the rutile hafnium dioxide (100) surface (4.9 Å thick) was studied in HSE06@PBE, where its ionization potential equals 8.91 eV.

When TiO2 (P42/mnm) is measured, the ionisation energy is 8.2 eV ((110) face). Within PBEsol, a (101)-oriented surface of rutile (titania) (9.9 Å thick) is found to have an ionization potential of 6.75 eV.

Within HSE06, a sheet of MnBi2Te4 (R-3m) (2 layers) is found to have an ionization potential of 4.81 eV.

the trigonal GaIn₂P₂Sb (11-20) surface (P3m1) (4.3 Å thick) was studied in r²SCAN, where its ionization potential equals 5.47 eV.

Within PBEsol, the (110) surface of ZrCoBi (F-43m) (10.9 Å film) is found to have an ionization potential of 4.06 eV.

the monoclinic GeN₄Si₂ (010) surface (P2₁/m) (7.4 Å thick) was studied in HSE06@PBE, where its ionization potential equals 6.71 eV.

the rhombohedral HgTe₂Zn (11-20) surface (R3m) (11.3 Å thick) was studied in HSEsol, where its ionization potential equals 5.56 eV.

Within PBEsol, the CuPt-type AlInP₂ (11-20) surface (8.1 Å thick) is found to have an ionization potential of 5.55 eV.